Compound & Symmetry & System & Theory & Remark & Result & experiment \\
\hline
Ba$_2$B$_{10}$O$_{17}$ & P$\bar{1}$, triclinic & - & DFT-PBE & it relaxed far from the starting structure & cell parameter a 6.805 angstrom; cell parameter along the b axis 10.161 angstrom; c-axis length 10.292 angstrom; unit cell angle ∠(b, c) 75.15 deg; crystallographic angle β 82.49 deg; angle between the a and b axes 72.10 deg & - \\
B19 TiPt & - & - & r²SCAN+D4 & in its own antiferromagnetic order & magnetic moment 0.00 μ_B/atom & - \\
EuVO$_4$ & I4$_1$/amd, tetragonal & r2SCAN-optimized structure & hybrid DFT (HSE06) & - & computed bandgap energy 3.43 eV & - \\
Mo$_2$S$_3$ & P2$_1$/m, monoclinic & - & DFT-PBEsol & - & volume 15.9 Å^3/atom & volume = 16.48 Å³/atom (diffraction) \\
rock-salt TaC & Fm$\bar{3}$m, cubic & - & revPBE+D3 & - & volume 10.9 Å^3/atom & volume = 11.04 Å³/atom (diffraction) \\
Hg$_3$AsS$_4$Cl & P6$_3$mc, hexagonal & - & HSEsol & - & volume 24.1 Å^3/atom & - \\
alpha-BiNbO$_4$ & - & - & B3LYP & of the electrons alone, at long wavelengths & refr. index 2.23; birefringence Δn 0.0540 & - \\
TlTiO(PO$_4$) & Pna2$_1$, orthorhombic & - & DFT (r2SCAN) & - & electronic contribution to the dielectric constant 4.22 & - \\
NiPS$_3$ & C2/m, monoclinic & - & DFT-PBE & - & computed smallest direct band-gap energy E$_g$,dir 0.87 eV & optical gap = 1.6 eV (monoclinic) \\
chalcopyrite ZnSiP2 & I-42d & - & r²SCAN+D4 & - & volume 18.7 Å^3/atom & - \\
Ca$_4$PrO(BO$_3$)$_3$ & Cm, monoclinic & - & PBE0 & 4f levels left out & computed smallest direct band-gap energy E$_g$,dir 6.78 eV & - \\
monoclinic GeP & - & - & AM05 & it relaxed far from the starting structure & formation energy per atom -0.02 eV/atom & formation enthalpy = -21 kJ/mol (298.15 K) \\
CsCuZrS3 & Cmcm & - & HSEsol & - & computed smallest direct band-gap energy E$_g$,dir 1.47 eV & band gap = 1.42 eV (diffuse reflectance) \\
TmPt3 & Pm-3m & - & PBE+D3 & - & volume 16.5 Å^3/atom & volume = 16.48 Å³/atom (diffraction) \\
1:2 ordered perovskite Ba$_3$MgTa$_2$O$_9$ & - & r2SCAN-optimized structure & G₀W₀@r²SCAN & - & computed smallest direct band-gap energy E$_g$,dir 5.67 eV & - \\
alpha-CsPbCl$_3$ & - & - & LAK & - & isotropic shear modulus 9.63 GPa; polycrystalline elastic modulus E 25.7 GPa; isotropic Poisson's ratio 0.333; c$_{11}$ 58.6 GPa; c$_{12}$ 9.2 GPa; c$_{13}$ 9.2 GPa & shear modulus = 5.67 GPa (cubic perovskite, 323 K, Hill average of single-crystal constants, pulse ultrasonic elastic constants), Poisson's ratio = 0.373 (cubic perovskite, single crystal, 323 K, isotropic Hill average from single-crystal elastic constants, ultrasonic pulse) \\
ScNi & Pm$\bar{3}$m, cubic & - & DFT-PBEsol & - & cell parameter a 3.122 angstrom & a = 3.171 Å (polycrystal, X-ray diffraction) \\
MgCr$_2$O$_4$ & Fd$\bar{3}$m, cubic & - & DFT (r2SCAN) & - & cell parameter a 8.332 angstrom & a = 8.333 Å (picrochromite, spinel, 299 K, X-ray diffraction) \\
1T-PtS$_2$ & - & - & DFT (r2SCAN) & - & volume 20.4 Å^3/atom & volume = 18.26 Å³/atom (diffraction) \\
ZrSnS3 & Pnma & - & vdW-DF-cx & - & cell parameter a 9.142 angstrom; cell parameter along the b axis 3.703 angstrom; c-axis length 13.678 angstrom & a = 9.188, b = 3.717, c = 13.839 Å (diffraction, on the paper's own axes) \\
gamma TiAl & - & - & optB86b-vdW & - & c$_{33}$ 174 GPa; c$_{44}$ 115 GPa; c$_{66}$ 41.3 GPa & - \\
SrZrO$_3$ & Pnma, orthorhombic & - & optB88-vdW & - & formation energy per atom -3.62 eV/atom & formation enthalpy = -1767.3 kJ/mol, or -3.6634 eV/atom (298 K) \\
ZrSe$_3$ & P2$_1$/m, monoclinic & based on the r²SCAN-rVV10 crystal structure & an optimally tuned hybrid with spin-orbit coupling & - & computed smallest direct band-gap energy E$_g$,dir 1.43 eV & - \\
zinc-blende InSb & F$\bar{4}$3m, cubic & - & PBE0 & - & computed bandgap energy 0.85 eV & band gap = 0.17 eV (ZnS type, 298 K) \\
karrooite (MgTi$_2$O$_5$) & - & - & vdW-DF2 & - & isotropic shear modulus 69.6 GPa; polycrystalline elastic modulus E 181 GPa; isotropic Poisson's ratio 0.302; c$_{11}$ 286 GPa; c$_{12}$ 136 GPa; c$_{13}$ 98.6 GPa & Young's modulus = 250 GPa (298 K) \\
A15 Ti$_3$Ir & - & - & r²SCAN+D3 & - & volume 15.4 Å^3/atom & volume = 15.64 Å³/atom (diffraction) \\
NbBr$_5$ & P$\bar{1}$, triclinic & - & r²SCANh & - & computed smallest direct band-gap energy E$_g$,dir 2.55 eV & - \\
alpha-Li2IrO3 & C2/m & - & DFT (r2SCAN) & - & cohesive energy 4.66 eV/atom & - \\
tetragonal TlS & I4/mcm & - & AM05 & - & cell parameter a 7.823 angstrom; c-axis length 6.845 angstrom & a = 7.79, c = 6.79 Å (tetragonal) \\
NiB & Cmcm, orthorhombic & - & PBE+D3 & - & volume 7.9 Å^3/atom & volume = 8.02 Å³/atom (diffraction) \\
ZnCr$_2$Se$_4$ & Fd$\bar{3}$m, cubic & - & hybrid DFT (HSE06) & - & magnetic moment 0.86 μ_B/atom & saturation moment per atom = 0.82 μB (spinel, in a saturating field, 5 K, magnetometry) \\
Fe$_2$SiO$_4$ olivine & - & - & PBE+D3 & D3 may have made this false & Fe spin moment 3.37 μ_B & ordered moment = 3.88 μB (fayalite, for Fe, 10 K, M1 site, canted, neutron diffraction) \\